Simulation summary

1. CaB6 in Pm-3m: r²SCAN net moment 0.00 μB/atom
2. Tl2InGaTe4 in I-42m, tetragonal: HSE06 volume 32.9 Å³/atom
3. SrSnSe2 in P21/m, monoclinic: vdW-DF-cx volume 28.7 Å³/atom
4. RbOH in Cmcm, orthorhombic: r²SCAN density 3.41 g/cm³, energy above competing phases 21 meV/atom, cohesive energy 3.36 eV/atom; vs expt.: density = 3.203 g/cm³ (B33)
5. orthorhombic MnNiSi: r²SCAN+rVV10 net moment 1.01 μB/atom; vs expt.: saturation moment per atom = 0.837 μB (orthorhombic Co2P type, powder, Faraday method)
6. LiNi2CrO4 in P-1, triclinic: r²SCAN+U calculated band gap 1.76 eV
7. Sr4OI6 in P63mc, hexagonal: r²SCAN+rVV10 volume 34.8 Å³/atom; vs expt.: volume = 35.77 Å³/atom (150 K, diffraction)
8. PbFCl-type CaHCl in P4/nmm, tetragonal: GW (G₀W₀@r²SCAN) calculated band gap 6.40 eV
9. Ba2NiRhO6 in Fm-3m, cubic, double counting: following, kelvin: 600: PBEsol+DMFT at 600 K magnetic ions' share of the states at the poorer edge of that gap 20 %
10. K2AgInF6 in R-3, rhombohedral: HSE06 calculated least direct gap 3.97 eV
11. Mn6P2Se3 in R3m: r²SCAN+rVV10 net moment 0.00 μB/atom
12. Lu2Se3 in C2/m, monoclinic: r²SCAN+rVV10 energy of formation -2.04 eV/atom
13. TlHgSbTe3 in Cmcm, orthorhombic: r²SCAN+rVV10 volume 31.9 Å³/atom
14. Ag3F8 in Cmce, orthorhombic: r²SCAN volume 13.4 Å³/atom; vs expt.: Ag3F8 (P21/c): volume = 13.71 Å³/atom (diffraction)
15. Ta6InSn in Pm-3, cubic: PBE volume 18.9 Å³/atom
16. CrO2 in I41/amd, tetragonal: r²SCAN+U largest atomic moment 1.89 μB, magnetisation 0.74 T, size of the spin polarisation at Fermi level 100 %, lead of parallel spins over the best other order 92.5 meV per magnetic atom; vs expt.: CrO2 (rutile, P42/mnm): saturation magnetisation = 0.647 T (293 K)